{"formula": "Mn2CuSi", "sg": "F-43m", "xc": "HSE06 hybrid DFT", "remark": "doubtful", "density of states within about 0.2 eV of the Fermi level [states/eV per atom]": 0.204, "spin polarisation near the Fermi level [%]": 14.84, "largest spin moment on one atom [μB]": 3.837}
{"formula": "Li2O", "sg": "P42/mnm", "xc": "HSE06 hybrid DFT", "calculated smallest direct gap [eV]": 5.243}
{"formula": "CrIr2", "sg": "Cm", "xc": "DFT-LDA", "remark": "doubtful: it includes the strain energy of another functional's geometry", "energy of formation [eV per atom]": -0.19}
{"formula": "CsCl-type RhGa", "xc": "optB88-vdW", "volume [Å³ per atom]": 14.3, "observed": "volume 13.55 Å³/atom (diffraction)"}
{"formula": "BaAg2", "sg": "P6/mmm", "xc": "HSE06 hybrid DFT", "volume [Å³ per atom]": 30.6, "observed": "BaAg2 (Imma): volume 28.16 Å³/atom (diffraction)"}
{"formula": "In2TeSe", "sg": "P-6m2", "xc": "HSE06+D3", "calculated band gap [eV]": 0.72}
{"formula": "RhCu5", "sg": "P2/m", "xc": "DFT (PBEsol)", "transverse speed of sound in a polycrystal [km/s]": 2.543, "elastic Debye temperature [K]": 373.8, "spin polarisation near the Fermi level [%]": -2.10}
{"formula": "2H-Si", "xc": "r2SCAN meta-GGA", "volume [Å³ per atom]": 20.2, "observed": "Si (Fd-3m): volume 20.02 Å³/atom (diffraction)"}
{"formula": "AgCuPdSn", "sg": "Pmmm", "xc": "r2SCAN meta-GGA", "volume [Å³ per atom]": 16.2}
{"formula": "BN", "sg": "F-43m", "case": "-1% biaxial strain in the (111) plane", "xc": "DFT (PBEsol)", "energy relative to the unstrained cell [meV/atom]": 4.176, "mean in-plane stress, positive in tension [GPa]": -11.12}
{"formula": "SnSi6C3Ge4", "sg": "Cm", "xc": "DFT (PBEsol)", "volume [Å³ per atom]": 16.1}
{"formula": "BaMoS3", "sg": "Pm-3m", "xc": "HSE06 hybrid DFT", "volume [Å³ per atom]": 21.6}
{"formula": "Hf6Zn4CdSi", "sg": "Cmmm", "xc": "DFT (PBEsol)", "energy of formation [eV per atom]": -0.23}
{"formula": "KAl6", "sg": "Pm-3m", "xc": "r²SCAN+D3(BJ)", "density of states within about 0.2 eV of the Fermi level [states/eV per atom]": 0.548}
{"formula": "Fe4Co3Ni", "sg": "I4/mmm", "xc": "r2SCAN meta-GGA", "net moment [μB per atom]": 2.25}
{"formula": "Ti4MoGeSi2", "sg": "Imm2", "case": "-2.4% biaxial strain in the (001) plane", "xc": "DFT-LDA", "density of states within about 0.2 eV of the Fermi level [states/eV per atom]": 0.674}
{"formula": "TiPtO4", "sg": "Imm2", "xc": "SCAN+rVV10", "energy of formation [eV per atom]": -2.11}
{"formula": "TaMoRu3Co3", "sg": "P-4m2", "case": "[100]–[001] shear strain: +1.5%", "xc": "TPSS", "density of states within about 0.2 eV of the Fermi level [states/eV per atom]": 0.905}
{"formula": "Zr2PdNi3Al2", "sg": "P3m1", "xc": "PET-OMat-S (machine-learned potential)", "elastic constant C44 [GPa]": 51.59, "Poisson's ratio (Hill average)": 0.327, "longitudinal speed of sound in a polycrystal [km/s]": 5.591, "transverse speed of sound in a polycrystal [km/s]": 2.837, "elastic Debye temperature [K]": 380.9}
{"formula": "YSc2AlN4", "sg": "C2/m", "case": "+1% biaxial strain parallel to (010)", "xc": "r2SCAN meta-GGA", "hole mass (harmonic mean over directions) [m_e]": 0.418, "energy relative to the unstrained cell [meV/atom]": 2.927, "mean in-plane stress, positive in tension [GPa]": 4.274}
{"formula": "VO", "sg": "I-4m2", "xc": "rSCAN", "density of states within about 0.4 eV of the Fermi level [states/eV per atom]": 0.426, "largest spin moment on one atom [μB]": 1.879}
{"formula": "CsRbV2N4", "sg": "F-43m", "case": "-1.2% biaxial strain parallel to (001)", "xc": "HSE12", "calculated smallest direct gap [eV]": 1.546}
{"formula": "Eu2ZnH6", "sg": "P-3m1", "xc": "MACE-MPA-0 (machine-learned potential)", "elastic constant C44 [GPa]": 51.59, "Poisson's ratio (Hill average)": 0.158, "longitudinal speed of sound in a polycrystal [km/s]": 4.232, "transverse speed of sound in a polycrystal [km/s]": 2.699, "elastic Debye temperature [K]": 401.8}
{"formula": "ScInS2", "sg": "P63/mmc", "case": "-0.5% biaxial strain parallel to (10-10)", "xc": "r2SCAN meta-GGA", "mean electron mass [electron masses]": 0.41}
{"formula": "RaAgSH", "sg": "P4/nmm", "xc": "PET-MAD-S 1.6 (machine-learned potential)", "volume [Å³ per atom]": 23.0}
{"formula": "MgSiN2", "sg": "P-6m2", "xc": "DFT-LDA", "density of states within about 0.2 eV of the Fermi level [states/eV per atom]": 0.562, "mean Fermi velocity [10⁵ m/s]": 2.174}
{"formula": "β-ZrSi", "sg": "Cmcm", "case": "under uniaxial strain of +1.5% in the [100] direction", "xc": "HSE06 hybrid DFT", "density of states within about 0.2 eV of the Fermi level [states/eV per atom]": 0.224, "mean Fermi velocity [10⁵ m/s]": 5.495, "energy relative to the unstrained cell [meV/atom]": 2.044, "uniaxial stress, positive in tension [GPa]": 2.592}
{"formula": "K2InBiI6", "sg": "R3", "xc": "LC-ωPBE", "calculated smallest direct gap [eV]": 7.107}
{"formula": "Zr3Cr2C2N3", "sg": "R3m", "xc": "DFT (PBEsol)", "net moment [μB per atom]": 0.41}
{"formula": "Sn5S7", "sg": "P-3m1", "case": "+1.6% biaxial strain in the (0001) plane, other dimensions held", "xc": "rev-vdW-DF2", "remark": "doubtful", "energy relative to the unstrained cell [meV/atom]": 4.069}
{"formula": "MoIrAu", "sg": "P21/m", "xc": "HSE06 hybrid DFT", "energy of formation [eV per atom]": 0.08}
{"formula": "CdFeC2O6", "sg": "R-3", "case": "AFM stacking of FM (0001) layers", "xc": "r2SCAN meta-GGA", "net moment [μB per atom]": 0.00}